Simulation summary

compound; symmetry; functional; formation energy [eV per atom]; experiment
Sn2Ga2S5; Pna2_1; MS2; -0.64; -
sulvanite NbCu3Se4; -; optB86b-vdW; -0.48; -
Ni3P; I-4; rVV10; -0.35; formation enthalpy = -210 kJ/mol (298 K, thermochemical tables)
Bi4Pd3Ce3; I-43d; B3LYP; -0.99; -
Cs2Sb; Pnma; SCAN; -0.53; -
C40 NbSi2; -; OFR2; -0.52; formation enthalpy = -138 kJ/mol, or -0.477 eV/atom (298 K)
NaCaB5O6(OH)6·5H2O; P-1; DFT-LDA; -1.93; -
TiMn2; P63/mmc; PET-OMat (a learned potential that was trained on PBE), at its own relaxed structure and not DFT's; -0.27; formation enthalpy = -86.75 kJ/mol (298 K, drop calorimetry)
beta-SrCN2; R-3m; r2SCAN+rVV10; -1.01; SrCN2 (phase not stated): formation enthalpy = -72.5 kcal/mol (298 K)
Sn3CdCs2Se8; P2_12_12_1; HSE06+D3; -0.77; -
W2BiSmO9; Pnma; r²SCAN; -2.50; -
CrSb2; Pnnm; HSE06, corrected for spin-orbit coupling; -0.12; -